First-principles data

PBE+D3(BJ) run on WMo3S3Se5 (space group P3m1), -1.5% (0001) biaxial strain finished: calculated band gap = 0.7 eV
r2SCAN meta-GGA run on NiSi (space group Pmmn), uniaxial [100] strain of -2.25% finished: a-axis length = 2.883 Å, cell length b = 3.328 Å, cell parameter along the c axis = 4.683 Å, calculated density = 6.415 g cm⁻³, mean NN distance = 2.341 Å, d_min(Si–first shell) = 2.341 Å; vs experiment: NiSi (Pmmn): a = 3.027 Å (powder XRD, on the paper's own axes); unstrained NiSi (Pnma): density 5.92 g/cm³
DFT (PBEsol) run on Ba3SrSn4O12 (space group Pmm2), uniaxial [100] strain of -2.4% finished: strain energy = 6.248 meV atom⁻¹, uniaxial stress (tension positive) = -5.906 GPa
PET-OMAD-S (machine-learned potential) run on WMo2Si6 (space group C222), uniaxial [010] strain of -4.5% finished: atomic volume = 13 Å3/atom
DFT (PBEsol) run on CsRbSn2I6 (space group P4/mmm) (remark: doubtful: the gap is so narrow that the bands may be crossed or inverted) finished: calculated min. direct gap = 0.113 eV; vs experiment: Cs0.5Rb0.5SnI3 (alloy, Pnma): band gap 1.5 eV (film, photoluminescence peak)
vdW-DF-cx run on InGaO3 (space group R32) finished: average electron effective mass = 0.15 m₀
DFT (PBE) run on cubic perovskite BaNbO3 (space group Pm-3m), P = 6 GPa finished: a-axis length = 4.082 Å, calculated density = 6.795 g cm⁻³, mean NN distance = 2.210 Å, mean distance between the niobium site and the 6 closest atoms = 2.041 Å; vs experiment: BaNbO3 (Pm-3m) at ambient pressure: a = 4.039 Å (diffraction)
r2SCAN+D3(BJ) run on CdZn2SSe2 (space group P3m1) (remark: doubtful: it includes the strain energy of another functional's geometry) finished: E_f = -0.8 eV atom⁻¹
AM05 run on hexagonal GeO2, +2.4% (0001) biaxial strain finished: calculated min. direct gap = 3.436 eV; vs experiment: unstrained GeO2 (hexagonal, quartz type, P3121): band gap 6.6 eV
DFT (PBEsol) run on InGaSe2, ultrathin sheet, uniaxial strain of +1.6% parallel to the shortest primitive vector finished: strain energy = 1.392 meV atom⁻¹, uniaxial stress as force per unit width (positive for tension) = 0.906 N/m
AM05 run on SnTa2CGe2 (space group I-4m2) finished: D(E) averaged from about 0.2 eV below to about 0.2 eV above EF = 0.622 states/eV per atom
MACE-MPA-0 (machine-learned potential) run on MgZnSSe (space group P3m1) finished: lowest zone-centre optic mode frequency (negative when imaginary) = 62.34 cm-1
HSE06 hybrid DFT run on Hg5S2Se2Te (space group I-4m2) finished: calculated band gap = 0.0 eV
DFT (PBE) run on Pb2SnHf3O9 (space group P4/mmm) (remark: doubtful) finished: average electron effective mass = 0.27 m₀
DFT (PBEsol) run on AgAuTe (space group Cmcm) finished: atomic volume = 25 Å3/atom
AM05 run on LaAlSe3 (space group R-3c) finished: hole effective mass (harmonic mean over directions) = 0.304 m₀
PET-MAD-S 1.6 (machine-learned potential) run on SnGe (space group F-43m) finished: atomic volume = 29 Å3/atom
DFT (PBE) run on Hf2ZrSi2N5 (space group I4/mmm) finished: D(E) averaged from about 0.2 eV below to about 0.2 eV above EF = 0.344 states/eV per atom
MACE-MPA-0 (machine-learned potential) run on LiAuO (space group Fddd) finished: lowest zone-centre optic mode frequency (negative when imaginary) = -144.3 cm-1
DFT (PBE) run on Mg4ReN4 (space group P-43m), +3% (001) biaxial strain finished: total magnetic moment per atom = 0.2 μB/atom
DFT (PBE) run on Mn2PdSSe2 (space group P3m1) finished: total magnetic moment per atom = 1.3 μB/atom
DFT (PBEsol) run on PbSrTi2O6 (space group Fm-3m), fixed BaSrTi2O6 cell finished: lowest zone-centre optic mode frequency (negative when imaginary) = -155.9 cm-1
MS2 run on CuBiOTe (space group P4/nmm) (remark: doubtful) finished: D(E) averaged from about 0.2 eV below to about 0.2 eV above EF = 0.075 states/eV per atom
r2SCAN meta-GGA run on PbGe7 (space group P3m1) (remark: doubtful: it includes the strain energy of another functional's geometry) finished: E_f = 0.1 eV atom⁻¹